Calculated properties

r2SCAN+U gives Cs$_{3}$NiO$_{4}$ in I$\bar{4}$2m, No. 121 a net spin moment of 0.00 Bohr magnetons per atom. r2SCAN predicts that MnSe$_{2}$Zn in P$\bar{4}$m2, No. 115 has an E$_{f}$ of -0.89 eV atom⁻¹. DD-r2SCANH gives phosphorus trichloride (PCl$_{3}$) in Pnma, No. 62 a DD-r2SCANH minimum direct gap minus fundamental gap of 0.00 eV. r2SCAN+U predicts that Cr$_{3}$O$_{12}$TiV$_{2}$ in Cm, No. 8 has an E$_{f}$ of -2.44 eV atom⁻¹. r2SCAN+rVV10 gives AsCsRb$_{2}$ in Fm$\bar{3}$m, No. 225 a shear modulus G of 9 GPa and a Young's modulus (Y) of 22 GPa. r2SCANh gives monoclinic copper germanium sulfide a theoretical band-gap energy of 1.17 eV. In experiments on it, the band gap is 1.65 eV (powder, 295 K, quantum-efficiency edge). r2SCAN gives AgF$_{6}$Sn in I4/mmm, No. 139 an average volume per atom of 18.2 Å³/atom. When AgF6Sn (P-1) is measured, the volume is 14.73 Å³/atom (diffraction). r2SCAN gives Al$_{2}$Pt$_{2}$Rh in I4/mmm, No. 139 an E$_{f}$ of -0.98 eV atom⁻¹. r2SCAN+U gives AlCoGdLaO$_{6}$ in Pm, No. 6 (remark: the magnetic order is undecided) a net spin moment of 0.70 Bohr magnetons per atom. r2SCAN predicts that K2Pt in Fm-3m has an E$_{f}$ of -0.03 eV atom⁻¹. PBEsol+DMFT at 600 K with a fixed double counting predicts that K2CoP2 in Cmcm (double counting: fixed, kelvin: 600) has a smaller of the magnetic-ion shares of the valence and conduction band edge states in DMFT, taken as 0 when no gap exists or a wide band sets it of 0.0 %. r2SCAN+rVV10 predicts that Ag$_{3}$KTe$_{3}$ in Fmmm, No. 69 has a net spin moment of 0.00 Bohr magnetons per atom. PBE gives EuNiSi$_{3}$ in I4mm, No. 107 a net spin moment of 1.33 Bohr magnetons per atom. r2SCANh predicts that Mg7Al2O10 in P2/m has an E$_{f}$ of -3.06 eV atom⁻¹. r2SCAN predicts that Sr4MnFeN4 in Cm has a crystal density of 4.71 g/cc, an energy relative to the most stable decomposition products of 40 meV atom⁻¹ and a cohesive energy per atom of 4.19 eV atom⁻¹. r2SCAN gives CaFeTe$_{4}$Y in Pmm2, No. 25 a net spin moment of 0.00 Bohr magnetons per atom. r2SCAN predicts that Ba$_{4}$K$_{2}$O$_{11}$W$_{2}$ in P1, No. 1 has a bulk elastic modulus of 61 GPa. r2SCAN predicts that BNaO$_{6}$Si$_{2}$ in I$\bar{4}$, No. 82 has a net spin moment of 0.00 Bohr magnetons per atom. PBE predicts that europium digermanide (EuGe$_{2}$) in P$\bar{3}$m1, No. 164 has a net spin moment of 2.31 Bohr magnetons per atom. PBE predicts that Pd$_{4}$Sn$_{2}$TmZr in P4/mmm, No. 123 has a bulk elastic modulus of 124 GPa. HSE06 gives K2MnPdF6 in P21/c a theoretical direct gap E$_{g}$^dir of 3.05 eV, a crystal density of 3.88 g/cc and an energy relative to the most stable decomposition products of 45 meV atom⁻¹. r2SCAN+rVV10 predicts that Tl2SeO4 in P-3m1 has a shear modulus G of 8 GPa and a Young's modulus (Y) of 22 GPa. r2SCAN+rVV10, from the elastic constants gives barium metasilicate (BaSiO$_{3}$) in Pbcm, No. 57 a compressional wave speed in the polycrystal of 5.21 km s⁻¹, a polycrystalline transverse sound velocity of 3.00 km s⁻¹ and a Debye temperature (T$_{D}$) derived from the elastic tensor of 405 K. PBE predicts that SrCuSb2 in P4/nmm has a net spin moment of 0.00 Bohr magnetons per atom.